First-principles data

When LaOI (P4/nmm) is measured, the volume is 26.12 Å³/atom (diffraction). Calculations on matlockite-type lanthanum oxide iodide with DFT-PBEsol (remark: doubtful: it relaxed to a cell whose proportions differ from the given one's by over 8%) yield a volume per atom of 26.3 Å³/atom.
Calculations on Ge3Si7 (space group Imm2) with Tersoff (force field) yield a volume per atom of 20.8 Å³/atom.
With PET-OMat-S (machine-learned potential), we obtain for FeGe₂Te₂Se (space group P1) (remark: not the ground state) a volume per atom of 25.1 Å³/atom.
Calculations on YAu₂Si₂ (space group I4/mmm) with DFT-PBE yield a volume per atom of 18.7 Å³/atom.
With DFT (LDA), we obtain for In₂GaNAs₂ (space group Imm2) (+0.8% biaxial strain parallel to (010)) a volume per atom of 21.2 Å³/atom.
In experiments on Rb4SnS4 (P-43n), the volume is 33.81 Å³/atom (294 K, diffraction). Calculations on Rb4SnS4 (space group P-43m) with PET-MAD-S 1.6 (machine-learned potential) yield a volume per atom of 34.0 Å³/atom.
With PET-OMat-S (machine-learned potential), we obtain for RuPt (space group P-6m2) (+3% biaxial strain in the (11-20) plane) a volume per atom of 15.2 Å³/atom.
With DFT-r2SCAN, we obtain for L12 NiAu3 (space group Pm-3m) a volume per atom of 15.8 Å³/atom.
With DFT-PBEsol, we obtain for Li₂InPb (space group Fm3̄m) (+1% biaxial strain parallel to (001)) a volume per atom of 20.3 Å³/atom.
Measurements on unstrained PVO4 (Cmcm) find a volume of 10.65 Å³/atom (diffraction). With DFT-PBEsol, we obtain for PVO₄ (space group Cmmm) (-1.2% biaxial strain parallel to (001)) a volume per atom of 8.4 Å³/atom.
With DFT-PBEsol, we obtain for ordered Mg₀.₅Cd₀.₅Se (space group I4̄2d) a volume per atom of 27.1 Å³/atom.
Calculations on PbSi3C4 (space group P3m1) with GFN1-xTB (tight binding) yield a volume per atom of 12.6 Å³/atom.
With PBE+D3, we obtain for NaBiS₂ (sodium bismuth disulfide) (space group R3̄m) (at a pressure of 4.5 GPa) a volume per atom of 22.0 Å³/atom.
With DFT-PBE, we obtain for La₂LuAl₃O₉ (space group P3̄m1) a volume per atom of 10.8 Å³/atom.
In experiments on MoTe2 (P63/mmc), the volume is 24.96 Å³/atom (diffraction). With rev-vdW-DF2, we obtain for 1T-MoTe2 (space group P-3m1) a volume per atom of 25.7 Å³/atom.
With DFT (LDA), we obtain for stannite Cu₂HgSiTe₄ a volume per atom of 26.6 Å³/atom.